Calculated properties

r2SCAN gives SnPbHf<sub>2</sub>O<sub>6</sub> (space group Amm2) an electron effective mass of 0.36 mₑ.

PBE gives NiCuAl<sub>2</sub> (space group P4/mmm) a volume per atom of 12.7 Å^3/atom.

PBE0@PBE predicts that In<sub>3</sub>Ga<sub>2</sub>AlP<sub>6</sub> (space group P3m1) has a computed band gap of 2.23 eV.

PBEsol gives ordered Sc<sub>0.5</sub>In<sub>0.5</sub>N (space group R-3m) (+2% biaxial strain in the (10-10) plane) (remark: without LO-TO splitting) a highest optical phonon frequency at Γ of 558 cm⁻¹.

EAM (force field) predicts that Pd<sub>3</sub>Cu (space group Pmmm) has a bulk modulus K of 179 GPa.

r2SCAN gives NiFeF<sub>5</sub> (space group C2/c) a total magnetic moment per atom of 0.43 μB/atom.

PBEsol predicts that Cs<sub>3</sub>BrI<sub>2</sub> (space group P4/mmm) (+0.5% biaxial strain in the (001) plane) has a lowest zone-center optical phonon frequency (negative if imaginary) of 25.91 cm⁻¹.

PBEsol predicts that ordered AlAs<sub>0.5</sub>P<sub>0.5</sub> (space group P3m1) has a volume per atom of 21.7 Å^3/atom.

WC gives In<sub>3</sub>AuP<sub>4</sub> (space group Pmmm) an electronic density of states near the Fermi level (within about 0.2 eV) of 0.365 states/eV per atom.

Experiment gives PbZrO3 (orthorhombic perovskite, Pbam) a bulk modulus of 154 GPa. PBEsol predicts that cubic perovskite PbZrO<sub>3</sub> has a bulk modulus K of 170 GPa.

MACE-MPA-0 (machine-learned potential) predicts that NaBiRu2O6 (space group R3) has a VRH shear modulus G of 41.97 GPa, an E<sub>VRH</sub> of 113.0 GPa, an E − E(P4mm) of -61.36 meV per atom, a Poisson's ratio ν<sub>H</sub> in the Hill approximation of 0.346, a polycrystalline longitudinal sound velocity of 4.947 km s⁻¹ and a transverse elastic wave velocity in the polycrystal of 2.398 km s⁻¹.

r2SCAN gives Tl6SiGeF14 (space group Cmmm) a distance from silicon to the furthest atom in its first coordination sphere of 1.701 Å.

r2SCAN gives KAuS (space group Cmcm) (-2.4% uniaxial strain along [001]) an electron effective mass of 0.46 mₑ.

WC predicts that LiAs (space group P4/mmm) has an electronic density of states near the Fermi level (within about 0.2 eV) of 0.249 states/eV per atom and an average electron speed at the Fermi level of 13.46 10⁵ m/s.

PBEsol gives Pb<sub>2</sub>HfTiO<sub>6</sub> (space group Pmm2) an E<sub>form</sub> of -2.53 eV/atom.

HSE06 predicts that Ti2TaVS8 (space group Cmm2) (+1.5% biaxial strain in the (100) plane) has a largest on-site spin moment of 1.697 μB.

PBEsol gives LaYO<sub>3</sub> (space group P3m1) (at 10 GPa) (remark: without LO-TO splitting) a highest optical phonon frequency at Γ of 521 cm⁻¹.

PBEsol predicts that ordered Ta<sub>0.5</sub>Nb<sub>0.5</sub>N (space group P3m1) (remark: doubtful: it includes the strain energy of another functional's geometry) has an E<sub>form</sub> of -0.88 eV/atom.

WC gives Fe3Ni4 (space group C2/m) a computed band gap of 0.00 eV.

PBE gives CdHgZn2Te4 (space group Cm) (+3% uniaxial strain along [010]) an a-axis length of 16.65 Å, a unit-cell edge length b of 4.651 Å, a c of 7.747 Å, a mass density of 5.949 g cm⁻³, an average nearest-neighbor distance of 2.734 Å and a shortest bond length from Cd to its first coordination sphere of 2.845 Å.

HSE06@PBE gives W3TeO12 (space group Amm2) (remark: doubtful: the step to a band edge, which was taken from another method's bands, may not hold here) a computed direct gap E<sub>g</sub>,dir of 3.036 eV.

r2SCAN+rVV10 gives SnGeSeTe (space group Pm) (+1.8% shear strain between [100] and [010]) an average nearest-neighbor distance of 2.671 Å, a shortest bond length from Ge to its first coordination sphere of 2.528 Å and a distance from germanium to the furthest atom in its first coordination sphere of 2.771 Å.

PBE+D3(BJ) predicts that Cs<sub>2</sub>CdPbBr<sub>6</sub> (space group Fm-3m) has a reciprocal of the direction-averaged inverse hole effective mass of 0.557 mₑ.

In the lab, unstrained MgZn2 (P63/mmc) shows a volume of 16.23 Å³/atom (diffraction). r2SCAN predicts that cubic Laves phase MgZn<sub>2</sub> (-1% biaxial strain in the (001) plane) has a volume per atom of 15.8 Å^3/atom.

PBE+D3(BJ) predicts that ScTaSb2Cl2 (space group #10) has a mass density of 6.507 g cm⁻³, an average nearest-neighbor distance of 2.635 Å, an a-axis length of 6.498 Å, a unit-cell edge length b of 3.140 Å, a c of 6.787 Å and an interaxial angle β in the conventional cell of 95.12 deg.

In experiments on WMoS2Se2 (alloy, P63/mmc), the optical gap is 1.74 eV (nanostructure, UV-Vis absorbance). rev-vdW-DF2 gives WMoS<sub>2</sub>Se<sub>2</sub> (space group P-6m2) (+1% biaxial strain in the (0001) plane) a computed band gap of 0.37 eV.

As measured, PtZr (Pm-3m) has a volume of 18.13 Å³/atom (diffraction). PET-OMat-S (machine-learned potential) predicts that β-PtZr has a volume per atom of 18.9 Å^3/atom.

WC gives ThCr2Si2-type BaFe<sub>2</sub>As<sub>2</sub> (-1.5% biaxial strain in the (001) plane) (remark: doubtful) an electronic density of states near the Fermi level (within about 0.2 eV) of 0.733 states/eV per atom.

r2SCAN predicts that YLaCl<sub>6</sub> (space group P-6) (+1% biaxial strain in the (0001) plane) has an energy difference ΔE with respect to the unstrained lattice of 0.332 meV per atom and an average in-plane stress (σ<sub>xx</sub> + σ<sub>yy</sub>)/2 (tensile > 0) of 0.329 GPa.

PBEsol gives Sc2TiAlO6 (space group #123) a volume per atom of 10.2 Å^3/atom.

Stillinger-Weber (force field) predicts that ordered Cd<sub>0.5</sub>Zn<sub>0.5</sub>S (space group P-4m2) (-1.5% uniaxial strain along [100]) has an energy difference ΔE with respect to the unstrained lattice of 1.715 meV per atom and an applied uniaxial stress (σ > 0 for tension) of -1.627 GPa.

MACE-MPA-0 (machine-learned potential) gives KLaTi<sub>2</sub>O<sub>6</sub> (space group P4/mmm) (+3.6% shear strain between [100] and [001]) an energy difference ΔE with respect to the unstrained lattice of 4.675 meV per atom and a shear stress τ of 3.421 GPa.